compound	space group	system	theory	remark	result	experiment
HgPH3	P2_1/m, no. 11	2D form, 3-layer-thick film	TASK	-	calculated smallest direct gap 3.760 eV	-
CaLaAsSe	R3m, no. 160	(11-20) surface, 10.7-Å-thick slab	HSE06	-	calculated smallest direct gap 1.174 eV	-
SrPtO3	R-3, no. 148	(10-11) surface, 9.2-Å-thick slab	BLYP	-	calculated smallest direct gap 0.267 eV	-
GaB4As5	Imm2, no. 44	-	WC	-	calculated smallest direct gap 0.678 eV	-
YAgSe2	P2_12_12_1, no. 19	(001) surface, 20.4-Å-thick slab	HSE06	-	calculated smallest direct gap 2.127 eV	-
Ge5Si	P2_1/m, no. 11	(010) surface, slab thickness 8.0 Å, H-passivated	PBEsol	-	calculated smallest direct gap 1.132 eV	-
Pb3SeTe2	P4/nmm	(110) surface, 9.6 Å film	r2SCAN	-	calculated smallest direct gap 0.972 eV	-
Ge2SnF8	C2/m, no. 12	-	optB88-vdW	-	calculated smallest direct gap 3.560 eV	-
ordered HgS0.5Te0.5	I-42d, no. 122	(110) surface, 4.4-Å-thick slab	N12-SX	-	calculated smallest direct gap 1.988 eV	-
SbS2	C2/m, no. 12	2D form, 2-layer-thick film	HISS	-	calculated smallest direct gap 2.867 eV	-
Sr3SiO	Pnma	(100) surface, 14.1 Å film	HSE06	-	calculated smallest direct gap 0.423 eV	bulk Sr3SiO (Pnma): band gap = 0.84 eV (powder, diffuse reflectance)
ordered ZnSe0.5Te0.5	Cm, no. 8	(010) surface, 6.2-Å-thick slab	HISS	-	calculated smallest direct gap 3.102 eV	bulk ZnSe0.5Te0.5 (alloy, F-43m): band gap = 2.12 eV
KCl3	P-1	(001) surface, 15.2 Å film	r2SCAN	-	calculated smallest direct gap 2.747 eV	-
CsAu2F7	C2/c	-	r²SCAN+D3(BJ)-ATM	-	calculated smallest direct gap 2.416 eV	-
B3N2P	I-4m2, no. 119	(100) surface, 6.9-Å-thick slab	HISS	-	calculated smallest direct gap 2.078 eV	-
TaO2	P21/c	(001) surface, 10.1 Å film	PBEsol	-	calculated smallest direct gap 0.474 eV	TaO2 (P42/mnm): band gap = 0.3 eV (film, spectroscopic ellipsometry)
cubic Rb3Bi	Fm-3m, no. 225	(110) surface, 12.6-Å-thick slab	HISS+SOC	doubtful: the gap is so narrow that the bands may be crossed or inverted	calculated smallest direct gap 0.117 eV	-
PoGa2Se4	I4/m, no. 87	-	HSE06	-	calculated smallest direct gap 2.613 eV; reciprocal of the direction-averaged inverse hole effective mass 0.799 m_e	-
Ga5NPAs3	Imm2, no. 44	-	HISS	-	calculated smallest direct gap 1.197 eV	-
BiSb5Se6Te3	Cm	sheet, 2 layers	LDA	-	calculated smallest direct gap 0.518 eV	-
CsKPdH2	I4mm	-	HSEsol	-	calculated smallest direct gap 1.942 eV	-
Hf3Zr2S5Se5	Cm, no. 8	2D form, 2-layer-thick film	sX-LDA	-	calculated smallest direct gap 1.062 eV	-
CaPSe3	P2_1/c, no. 14	(110) surface, 9.0-Å-thick slab	vdW-DF2	-	calculated smallest direct gap 0.702 eV	-
Cu2SiTe3	Fdd2, no. 43	(010) surface, 12.5-Å-thick slab	r2SCAN	doubtful: the gap is so narrow that the bands may be crossed or inverted	calculated smallest direct gap 0.433 eV	-
SrMoO4	P2_1/c, no. 14	-	PBEsol	-	calculated smallest direct gap 4.252 eV	-
SnSSe	F-43m, no. 216	(001) surface, 10.6-Å-thick slab	mTASK	-	calculated smallest direct gap 1.322 eV	-
InAl4PSb4	I-4, no. 82	-	HSE12	-	calculated smallest direct gap 2.274 eV	-
B4PAs2Sb	Cm, no. 8	(010) surface, 3.4-Å-thick slab	HISS+SOC	-	calculated smallest direct gap 2.470 eV	-
FrInO2	I-42d	(110) surface, 15.7 Å film	r2SCAN	-	calculated smallest direct gap 1.776 eV	-
SnBiSe3	P2_1/m, no. 11	(010) surface, 8.1-Å-thick slab	HSE06	-	calculated smallest direct gap 1.655 eV	-
Ba2AuP	R-3m, no. 166	-	HSEsol+SOC	-	calculated smallest direct gap 1.101 eV; reciprocal of the direction-averaged inverse hole effective mass 1.035 m_e	-
Li2CaBr4	C2/m, no. 12	-	HSE06	-	calculated smallest direct gap 5.927 eV	-